Computed values

monoclinic Li5Ca3C6N3(CN2) (space group Cm) / r2SCAN / total magnetic moment per atom 0.00 Bohr magnetons per atom
monoclinic iron sulfide FeS (space group C2) / r2SCAN+rVV10 / total magnetic moment per atom 0.00 Bohr magnetons per atom
orthorhombic calcium terbium gallium silicide Ca2Tb3GaSi2 (space group Cmcm) / r2SCAN (remark: 4f moments left out) / total magnetic moment per atom 0.00 Bohr magnetons per atom
monoclinic intermetallic ScFe6Pt6 (space group C2/m) / r2SCAN / total magnetic moment per atom 1.58 Bohr magnetons per atom
hexagonal Li4Be3Ge2O9 (space group P63cm) / r2SCANh / total magnetic moment per atom 0.00 Bohr magnetons per atom
tetragonal Ag2MgSiSe4 (space group I-42m) / r2SCAN+rVV10 / total magnetic moment per atom 0.00 Bohr magnetons per atom
rhombohedral cesium gold telluride CsAuTe (space group R-3c) / r2SCAN+rVV10 / total magnetic moment per atom 0.00 Bohr magnetons per atom
YScAl3 (space group Pmmn) / r2SCAN / total magnetic moment per atom 0.00 Bohr magnetons per atom
triclinic NiMnFe3VO8 (space group P-1) / r2SCAN+U / total magnetic moment per atom 0.14 Bohr magnetons per atom
trigonal potassium barium vanadium fluoride K2Ba2V3F12 (space group P3) / r2SCAN+rVV10 (remark: the magnetic order is undecided) / total magnetic moment per atom 0.16 Bohr magnetons per atom
rhombohedral Sb2Se3 (space group R-3m) / r2SCAN / total magnetic moment per atom 0.00 Bohr magnetons per atom
rhombohedral cadmium manganese sulfide CdMnS2 (space group R3m) / r2SCAN+rVV10 / total magnetic moment per atom 0.00 Bohr magnetons per atom
orthorhombic sodium ruthenium fluoride NaRuF4 (space group Fdd2) / r2SCAN / total magnetic moment per atom 0.00 Bohr magnetons per atom
triclinic Tl6Ni5O2(PO4)4 (space group P-1) / r2SCAN+U (remark: the magnetic order is undecided) / total magnetic moment per atom 0.06 Bohr magnetons per atom
orthorhombic vanadium tungsten silicide V2WSi (space group Ama2) / r2SCAN / total magnetic moment per atom 0.00 Bohr magnetons per atom
orthorhombic cesium sodium selenide Cs4Na2Se3 (space group Cmcm) / PBE / total magnetic moment per atom 0.00 Bohr magnetons per atom
orthorhombic intermetallic PdBi2 (space group Pnnm) / r2SCAN / total magnetic moment per atom 0.00 Bohr magnetons per atom
triclinic sodium silver fluoride Na2Ag2F13 (space group P1) / r2SCAN / total magnetic moment per atom 0.06 Bohr magnetons per atom
cubic ordered K0.5Na0.5F (space group Fd-3m) / r2SCAN+rVV10 / total magnetic moment per atom 0.00 Bohr magnetons per atom
monoclinic iron vanadium oxide Fe5V3O12 (space group P21) / r2SCAN+U / total magnetic moment per atom 0.15 Bohr magnetons per atom
monoclinic cesium copper manganese chloride Cs2CuMnCl6 (space group C2/m) / r2SCAN+U+rVV10 (remark: the magnetic order is undecided) / total magnetic moment per atom 0.00 Bohr magnetons per atom
cubic intermetallic FeIr2Zn (space group Fm-3m) / r2SCAN / total magnetic moment per atom 1.06 Bohr magnetons per atom
trigonal Na7Gd3O6(O2)2 (space group P-3m1) / r2SCAN / total magnetic moment per atom 0.00 Bohr magnetons per atom
orthorhombic strontium iron oxide Sr3Fe3O8 (space group Pmmm) / r2SCAN / total magnetic moment per atom 0.00 Bohr magnetons per atom
rhombohedral B2O3 (space group R-3c) / PBE / total magnetic moment per atom 0.00 Bohr magnetons per atom
orthorhombic beryllium phosphide BeP2 (space group Pna21) / HSEsol / total magnetic moment per atom 0.00 Bohr magnetons per atom
monoclinic CaI2O8 (space group P2) / r2SCAN / total magnetic moment per atom 0.00 Bohr magnetons per atom
rhombohedral thallium cadmium iodide TlCdI3 (space group R3c) / r2SCAN+rVV10 / total magnetic moment per atom 0.00 Bohr magnetons per atom
hexagonal intermetallic ZrTiAl (space group P63/mmc) / PBEsol / total magnetic moment per atom 0.00 Bohr magnetons per atom
Cs3Hf2F11 (space group I4/mmm) / r2SCAN / total magnetic moment per atom 0.00 Bohr magnetons per atom
GdSi (space group Pnma) / r2SCAN (remark: the magnetic order is undecided) / total magnetic moment per atom 0.00 Bohr magnetons per atom; vs experimental value: saturation moment per atom 3.65 μB (single crystal, in a saturating field, 4.2 K, pulsed-field magnetization up to 40 T)
elpasolite Cs2NaScF6 (space group Fm-3m) / HSE06 / total magnetic moment per atom 0.00 Bohr magnetons per atom